Crystal, Symmetry, Case, Functional, Result, observed
cubic Sn2K2O3, -, under biaxial strain of -0.8% in the (111) plane, DFT (PBEsol), length of lattice vector a 8.283 Å; volumetric mass density 4.251 g/cm3; average nearest-neighbor distance ⟨dNN⟩ 2.275 Å; minimum first-shell coordination distance d_min of K 2.794 Å; maximum first-shell bond length around potassium 2.969 Å; lattice strain Δd/d0 of the (111) planes 0.393 %, "unstrained Sn2K2O3 (rhombohedral, R-3m): density = 3.98 g/cm³"
Cs3CoBr5 (cesium cobalt bromide), "I4/mcm, tetragonal", under biaxial strain of -1% in the (001) plane, DFT (PBE), length of lattice vector a 9.794 Å; length of lattice vector c 15.45 Å; volumetric mass density 3.842 g/cm3; average nearest-neighbor distance ⟨dNN⟩ 2.981 Å; minimum first-shell coordination distance d_min of Co 2.400 Å; maximum first-shell bond length around cobalt 2.400 Å, "unstrained Cs3CoBr5 (I4/mcm): a = 9.46, c = 15.04 Å (single crystal, 4.2 K, single-crystal neutron diffraction)"
Zn2Cr2Ta2O9 (zinc chromium tantalum oxide), "C2, monoclinic", -, PBE+U, length of lattice vector a 9.205 Å; lattice constant b 5.280 Å; length of lattice vector c 14.58 Å; β (conventional cell) 90.40 °, -
Mo2CoS4 (molybdenum cobalt sulfide), "C2/m, monoclinic", -, DFT (PBEsol), length of lattice vector a 12.15 Å; lattice constant b 3.159 Å; length of lattice vector c 5.847 Å; volumetric mass density 6.175 g/cm3; average nearest-neighbor distance ⟨dNN⟩ 2.300 Å; β (conventional cell) 114.7 °, "a = 13.091, b = 3.277, c = 5.897 Å (diffraction, on the paper's own axes)"
Mn4As2P, "Cmcm, orthorhombic", -, DFT (PBE), length of lattice vector a 3.259 Å; lattice constant b 13.32 Å; length of lattice vector c 17.48 Å, -
In6Se7 (indium selenide), "P21/m, monoclinic", pressurized to 1 GPa, DFT (PBEsol), length of lattice vector a 9.346 Å; lattice constant b 4.045 Å; length of lattice vector c 17.32 Å; volumetric mass density 6.410 g/cm3; average nearest-neighbor distance ⟨dNN⟩ 2.713 Å; minimum first-shell coordination distance d_min of Se 2.651 Å, In6Se7 (P21/m): a = 9.433 Å (on the paper's own axes)
La2ScGaO6 (lanthanum scandium gallium oxide), "Fm-3m, cubic", pressurized to 15 GPa, DFT (PBEsol), length of lattice vector a 7.705 Å; volumetric mass density 7.095 g/cm3; average nearest-neighbor distance ⟨dNN⟩ 2.060 Å; minimum first-shell coordination distance d_min of La 2.724 Å; maximum first-shell bond length around lanthanum 2.724 Å; volumetric strain -6.753 %, -
Ta-Nb-Ru compound Ta5Nb2Ru7, "P4/mmm, tetragonal", under biaxial strain of +4.5% in the (001) plane, DFT (PBEsol), length of lattice vector a 3.158 Å; length of lattice vector c 21.58 Å; volumetric mass density 13.87 g/cm3; average nearest-neighbor distance ⟨dNN⟩ 2.699 Å; minimum first-shell coordination distance d_min of Ta 2.682 Å; maximum first-shell bond length around tantalum 3.158 Å, -